Computed values

## GaKSe2 in C2/c, no. 15, +1.6% biaxial strain in the (001) plane
GGA-PBEsol results
cell volume per atom: 30 Å³/atom

## ordered HgS0.25Se0.75 in Cm, no. 8
Stillinger-Weber (force field) results
cell volume per atom: 27 Å³/atom

## GaHf2N in R3m, no. 160, at 7.5 GPa
SCAN results
cell volume per atom: 15 Å³/atom

## NaInO2 in P63/mmc
MACE-MPA-0 (machine-learned potential) results
cell volume per atom: 13 Å³/atom

## CO2 in P42/mnm, at 4 GPa
rVV10 results
cell volume per atom: 11 Å³/atom
expt.: CO2 (Pa-3) at ambient pressure: volume = 14.82 Å³/atom (150 K, diffraction)

## MgKPCl6 in P312, no. 149, +3.6% biaxial strain in the (10-10) plane
LDA results
cell volume per atom: 26 Å³/atom

## Ti2S2SeTe in P3m1, no. 156
r²SCAN+rVV10+SOC results
cell volume per atom: 22 Å³/atom

## BaSrMg3O5 in Imm2
r²SCAN results
cell volume per atom: 14 Å³/atom

## AlCu2Pt in P4/mmm, no. 123
BLYP results
cell volume per atom: 14 Å³/atom

## γ-gallium(II) selenide
r²SCAN+D3(BJ) results
cell volume per atom: 25 Å³/atom
expt.: GaSe (P63/mmc): volume = 24.24 Å³/atom (diffraction)

## TaFePtPd in I-4m2, -2% biaxial strain in the (001) plane
EAM (force field) results
remark: doubtful: it relaxed to a cell whose proportions differ from the given one's by over 8%
cell volume per atom: 14 Å³/atom

## CsRb3Sr2Ca2As4 in Fmm2, at 1.5 GPa
PET-OMat-S (machine-learned potential) results
cell volume per atom: 36 Å³/atom